First-principles data

MgGa2GeN4 (space group Pmm2), +1% biaxial strain in the (001) plane
functional: HSE06@PBE
theoretical minimum vertical band gap: 2.368 eV

GeSnO2 (space group P4mm, no. 99), under 2 GPa pressure
functional: PBEsol+U+D3(BJ)
remark: doubtful: the gap is so narrow that the bands may be crossed or inverted
theoretical minimum vertical band gap: 1.243 eV

SiH (space group P-3m1)
functional: DFT (LDA)
theoretical minimum vertical band gap: 1.889 eV

HgBe3S3Se (space group P3m1)
functional: PBE0@PBE
theoretical minimum vertical band gap: 1.722 eV

CdMgSSe (space group P3m1, no. 156), +0.5% [1-100] uniaxial strain
functional: DFT (LDA)
theoretical minimum vertical band gap: 1.261 eV

Sc4AlInN6 (space group C2, no. 5)
functional: HSE03
theoretical minimum vertical band gap: 2.716 eV

B3 aluminium antimonide
functional: GW (G0W0 from PBE)
theoretical minimum vertical band gap: 2.283 eV
expt.: smallest direct gap 2.22 eV (300 K, optical)

La2O3 (lanthanum(III) oxide) (space group P6/mmm, no. 191)
functional: HSE06@PBE
theoretical minimum vertical band gap: 3.532 eV
expt.: La2O3 (C-form, Ia-3): optical gap 5.6 eV (film, onset of strong absorption, UV absorption edge)

zinc-blende SiGe
functional: PBE+SOC
theoretical minimum vertical band gap: 1.655 eV

WO3 (space group Cmcm), -3% uniaxial strain along [100]
functional: HSE06@PBE
theoretical minimum vertical band gap: 3.086 eV
expt.: unstrained WO3 (P21/c): smallest direct gap 3.5 eV (direct optical gap, photoelectrochemical)

In2GaAlO6 (space group R3, no. 146), +1.5% isotropic strain within the (11-20) plane
functional: PBE+D3
theoretical minimum vertical band gap: 2.056 eV

MgGeN2 (space group P3m1), +1.6% uniaxial strain along [0001]
functional: DFT-HSE06
theoretical minimum vertical band gap: 1.191 eV
expt.: MgGeN2 (Pna21): band gap 4.28 eV (film, optical transmittance)